Simulation summary

- rock-salt LaAs (Fm-3m): RPBE (remark: without LO-TO splitting) top zone-centre optical mode 114 1/cm
- AlVAs2Br2 (I-4m2): DFT-PBEsol (remark: doubtful) unit-cell parameter a 4.970 Å, unit cell dimension c 10.70 Å, density 4.871 g/cm^3, average nearest-neighbour interatomic distance 2.488 Å, smallest first-neighbour distance of vanadium 2.488 Å, maximum distance from V to its first-shell neighbors 2.562 Å
- Pb2CdSn3Te6 (P4/mmm): DFT-PBE calculated bandgap energy 0.00 eV
- GeO2 (C2/c): DFT-PBE smallest first-neighbour distance of germanium 1.735 Å, maximum distance from Ge to its first-shell neighbors 1.770 Å
- AlB2-type NbB2: DFT-r2SCAN lowest zone-centre optic mode frequency (negative when imaginary) 415.7 1/cm
- NbSSe, sheet, +0.75% uniaxial strain in its plane, at right angles to a shortest lattice vector: PET-MAD-S 1.6 (machine-learned potential) strain energy Es 0.370 meV per atom, uniaxial stress as force per unit width (positive for tension) 0.450 N/m
- GeSi3O8 (Immm), +4.5% shear strain between [010] and [100]: rigid-ion Morse (force field) lowest zone-centre optic mode frequency (negative when imaginary) 178.6 1/cm
- MoV3Se8 (C2/m): DFT-r2SCAN volume per atom 20.0 Å^3/atom
- V2MnCoSb2 (R3m): MACE-MPA-0 (machine-learned potential) compression modulus 150 GPa
- PbZnTe2 (R-3m): r2SCAN+rVV10 calculated bandgap energy 0.00 eV
- AlN, two-dimensional structure, in-plane εxx = εyy = +1.6%: DFT-PBE strain energy Es 12.95 meV per atom, mean in-plane 2D stress (positive = tensile) 3.075 N/m
- t-HfO2: revPBE CBM effective mass 0.90 m₀
- K2CaC2O6 (R-3m), -2% biaxial strain in the (10-10) plane: DFT-PBEsol strain energy Es 3.921 meV per atom, average in-plane stress (tensile positive) -2.088 GPa
- C40 VSi2 (P6222): DFT-PBE density of states N(E) averaged over approximately EF ± 0.2 eV 0.578 states/eV per atom
- layered LiNbO2: DFT-PBE unit-cell parameter a 2.919 Å, unit cell dimension c 10.52 Å, density 5.640 g/cm^3, average nearest-neighbour interatomic distance 2.134 Å, smallest first-neighbour distance of oxygen 2.129 Å, maximum distance from O to its first-shell neighbors 2.146 Å [expt.: a = 2.906, c = 10.447 Å (hexagonal, X-ray powder diffraction)]
- InScO3 (P3m1): DFT-r2SCAN calculated direct gap Eg,dir 2.811 eV
- ordered Ga0.2Al0.8Sb (Imm2), biaxially strained by -1.5% in the (010) plane: HSE06@PBE calculated bandgap energy 1.47 eV [expt.: Ga0.2Al0.8Sb (alloy, F-43m): band gap 1.49 eV (300 K, cast ingot, p-type 8.6e17 to 2.8e18 cm-3, optical)]
- cubic SrSi2: MACE-MPA-0 (machine-learned potential) formation energy -0.36 eV/atom [expt.: SrSi2 (I41/amd): formation enthalpy -120.9 kJ/mol (298 K, Knudsen effusion mass spectrometry and weight loss)]
- PtPdSi2 (Pmn2_1), [010] axis strained uniaxially by -1.5%: DFT-r2SCAN volume per atom 14.9 Å^3/atom
- Fe3Co4Ni2Si3 (P-3m1): DFT-PBE unit-cell parameter a 3.973 Å, unit cell dimension c 9.789 Å, density 7.506 g/cm^3, average nearest-neighbour interatomic distance 2.418 Å, smallest first-neighbour distance of silicon 2.412 Å, maximum distance from Si to its first-shell neighbors 2.833 Å
- TaNBr (P-3m1): DFT (LDA) formation energy -0.78 eV/atom
- GaAl4BN6 (Cm), at 3 GPa: DFT-PBE maximum distance from N to its first-shell neighbors 1.962 Å, volumetric strain -1.426 %
- CSi7 (P-43m): DFT (LDA) volume per atom 16.7 Å^3/atom
- ZnGeN2 (P3m1): SevenNet-l3i5 (machine-learned potential) lowest zone-centre optic mode frequency (negative when imaginary) 116.8 1/cm